Calculated properties

## U2Ir2Sn [P4/mbm]
PBEsol+SOC results
remark: doubtful
net magnetic moment μ: 0.2 μB per atom

## TbIr2Ge2 [P4/nmm, tetragonal]
DFT-HSE06 results
net magnetic moment μ: 1.2 μB per atom

## CoFe [Pm-3m, cubic]
DFT-r2SCAN results
net magnetic moment μ: 2.4 μB per atom
expt.: saturation moment per atom = 2.42 μB (magnetization)

## Ti3Mo2Co [P4/mmm], (101) surface, 11.6 Å film
DFT-PBEsol results
net magnetic moment μ: 0.0 μB per atom

## Pt4NiCu5, (100) slab, around 13 Å in thickness, indices relative to the ordered structure's axes, outermost Cu exchanged for Co
DFT-r2SCAN results
net magnetic moment μ: 0.4 μB per atom

## UIr2Si2 [P4/nmm], (100) surface, 4.1 Å film
rVV10 results
remark: not the ground state
net magnetic moment μ: 0.4 μB per atom

## UOS [P4/nmm], (100) surface, 3.7 Å film
DFT-HSE06 results
net magnetic moment μ: 0.7 μB per atom

## Co4Ni5 [I4/mmm], (100) surface, 14.7 Å film
DFT-HSE06 results
net magnetic moment μ: 1.4 μB per atom

## VFe5Pd2 [I4/mmm, tetragonal]
DFT-PBEsol results
remark: doubtful
net magnetic moment μ: 1.3 μB per atom

## TiCr2S6 [C2/m, monoclinic]
r2SCAN+rVV10 results
net magnetic moment μ: 0.5 μB per atom

## Sc5Co4Sn [P4/mmm, tetragonal]
DFT-HSE06 results
remark: doubtful
net magnetic moment μ: 0.1 μB per atom

## CuAl2-type FeSn2
mBEEF results
remark: not the ground state
net magnetic moment μ: 0.7 μB per atom